DFT results

BeCl2 (P-3m1), +1.6% uniaxial strain along [1-100], other dimensions held
functional: GW (G0W0 from PBE)
theoretical bandgap energy: 8.03 eV

HfZrSi2O8 (I-4m2), +3% biaxial strain in the (001) plane, other dimensions held
functional: LDA
theoretical bandgap energy: 4.53 eV

CdS2 (Pa-3), on the lattice of ZnS2
functional: GGA-PBE
lowest ω_opt(Γ) (< 0 if imaginary): 27.10 1/cm

Y3GaP4 (Pm-3m)
functional: HSEsol
theoretical bandgap energy: 0.00 eV

Ba2ZrSnO6 (P4/mmm)
functional: r²SCAN
conduction-band effective mass: 0.33 m_0

AlTaO4 (Pbcn), +1% biaxial strain in the (001) plane
functional: GGA-PBEsol
maximum first-shell Al–neighbour separation r_max: 1.938 Å
perpendicular strain ε_⊥ along the (001) normal: -0.855 %

KCuVN2 (P-4m2), +1% uniaxial strain along [110]
functional: GGA-PBE
near-Fermi-level density of states (DOS, window half-width ≈ 0.2 eV): 0.344 states/eV per atom
DOS spin polarization near E_F: 66.76 %
largest local spin magnetic moment μ_spin: 0.940 μB

B1 CrN
functional: PET-OMat-S (machine-learned potential)
remark: not the ground state
bulk modulus B_0: 201 GPa
measured: bulk modulus = 257 GPa (powder, 300 K, synchrotron X-ray diffraction in a large-volume press)

calcite-type TiBO3
functional: TPSS
remark: doubtful: it includes the strain energy of another functional's geometry
E_form: -2.62 eV per atom

Ni3Ru4 (C2/m)
functional: GGA-PBE
near-Fermi-level density of states (DOS, window half-width ≈ 0.2 eV): 1.133 states/eV per atom

GeSi3C6 (R3m)
functional: r2SCAN+rVV10
theoretical bandgap energy: 0.00 eV

La2ScYO6 (P21/c)
functional: GGA-PBEsol
E_form: -3.56 eV per atom

ZrTiVN3 (P3m1), -1% biaxial strain in the (11-20) plane
functional: GGA-PBEsol
theoretical bandgap energy: 0.00 eV

Li2HOI (Pnma)
functional: GGA-PBEsol
E_form: -1.54 eV per atom

CoB (Pnma), +2.4% uniaxial strain along [010], other dimensions held
functional: PET-OMat-S (machine-learned potential)
E_strain: 6.386 meV per atom
uniaxial stress (tension positive): 10.71 GPa

GeSi3O8 (Cmmm), +0.8% biaxial strain in the (001) plane
functional: rev-vdW-DF2
hole eff. mass (directional harmonic avg.): 1.354 m_0